First-principles data

| formula | symmetry | case | theory | remark | result | experiment |
|---|---|---|---|---|---|---|
| trigonal Mn₂Rh₃Sb | P3̄m1 | (0001) biaxial strain, ε = -3% | mBEEF | - | net spin moment 1.65 Bohr magnetons per atom | - |
| trigonal SrGaSiH | P3m1 | (101̄0) biaxial strain, ε = +1.2% | HSE06 hybrid DFT | without LO-TO splitting | highest phonon wavenumber at q = 0 (without LO–TO splitting) 1136 cm-1 | - |
| cubic BN | - | ε_biax = +2% in the (111) plane, all other strains zero | DFT (PBEsol) | - | static dielectric constant ε_0 7.1 | unstrained BN (cubic, F-43m): static permittivity = 7.1 (300 K, IR reflectivity) |
| CaCuO2 | P4/mmm | - | r2SCAN meta-GGA | - | mean atomic volume 11.7 Å3/atom | - |
| NiCo3Ge3Si | R3 | -2.4% biaxial strain in the (10-10) plane | HSE06 hybrid DFT | - | mean atomic volume 11.3 Å3/atom | - |
| monoclinic Y₄ZnPdAu₂Al₈ | Cm | uniaxial strain ∥ [001]: -1.5% | PET-OMat-S (machine-learned potential) | - | strain energy 1.952 meV/atom; σ (uniaxial, tension positive) -2.121 GPa | - |
| cubic Ti₃Ir | Fm3̄m | - | r2SCAN meta-GGA | not the ground state | energy relative to the Pm3̄n phase -8.20 meV/atom; ν_H 0.292; polycrystalline longitudinal sound velocity 5.554 km s⁻¹; polycrystalline transverse sound velocity 3.012 km s⁻¹; Debye temperature Θ_D from the average sound velocity 399.7 K | Ti3Ir (Pm-3n): Debye temperature = 238 K (calorimetric, specific heat) |
| monoclinic La₂NTeF | C2/m | - | PET-MAD-S 1.6 (machine-learned potential) | - | bulk modulus B_0 64 GPa | - |
| orthorhombic Al₂Se₃ | Pna2₁ | - | r2SCAN meta-GGA | - | mean atomic volume 22.0 Å3/atom | Al2Se3 (Cc): volume = 24.63 Å³/atom (diffraction) |
| rhombohedral Sc₆TaO₁₂ | R3̄ | - | r2SCAN meta-GGA | doubtful: it includes the strain energy of another functional's geometry | formation energy per atom -3.60 eV atom⁻¹ | - |
| Ru3Ni | Pmm2 | -0.75% biaxial strain in the (001) plane | DFT (PBEsol) | - | calculated band gap E_g 0.00 eV | - |
| monoclinic LiCrS₂ | C2/m | pressure: 1.5 GPa | DFT (PBEsol) | - | mean atomic volume 14.7 Å3/atom | LiCrS2 (P-3m1) at ambient pressure: volume = 15.57 Å³/atom (diffraction) |
| orthorhombic Hf₂SnGeO₈ | Pmmm | - | r2SCAN0 | doubtful: it includes the strain energy of another functional's geometry | energy difference ΔE with respect to the Immm ordered configuration 10.49 meV/atom | - |
| tetragonal AgCu₂AsTe₄ | I4̄2m | - | DFT (PBEsol) | - | mean atomic volume 27.3 Å3/atom | - |
| trigonal YAl₅B₂N₈ | P3m1 | - | HSE06 hybrid DFT | - | D_calc 3.689 g/cc; mean distance to the closest neighbouring atom 1.785 angstrom; lattice constant a 3.056 angstrom; c-axis lattice parameter 19.89 angstrom; average distance from the Y site to its 4 nearest neighbors 2.129 angstrom | - |
| Mg4PtCu3 | P4/mmm | - | DFT-LDA | - | mean atomic volume 14.4 Å3/atom | - |